[DFT-HSE06] MgS [F-43m]: theoretical smallest valence-to-conduction band separation at the same k-point = 4.59 eV
[DFT-HSE06] SrCa(O2)2 [C2]: theoretical smallest valence-to-conduction band separation at the same k-point = 5.60 eV, theoretical E_g (with SOC) = 5.08 eV
[DFT-HSE06] CuAu-type silver indium sulfide: theoretical smallest valence-to-conduction band separation at the same k-point = 1.31 eV, theoretical E_g (with SOC) = 1.29 eV; vs lab value: AgInS2 (tetragonal chalcopyrite, I-42d): band gap = 1.87 eV; AgInS2 (I-42d): band gap = 1.87 eV (300 K)
[r2SCAN+U] ScWO4 [#2]: theoretical smallest valence-to-conduction band separation at the same k-point = 1.61 eV
[r2SCANh] CaMg8Cd3S12 [#1]: theoretical smallest valence-to-conduction band separation at the same k-point = 3.81 eV, theoretical E_g (with SOC) = 3.80 eV, density = 2.77 g/cm³, energy relative to competing phases = 56 meV per atom
[r2SCAN+rVV10] Ag2HgSnTe2Se2 [#5]: theoretical smallest valence-to-conduction band separation at the same k-point = 0.12 eV
[DFT-HSE06] Cu2MgSiSe3S [#31]: theoretical smallest valence-to-conduction band separation at the same k-point = 2.42 eV
[DFT-HSE06] MgAs2O6 [#162]: theoretical smallest valence-to-conduction band separation at the same k-point = 5.61 eV, density = 5.02 g/cm³, energy relative to competing phases = -38 meV per atom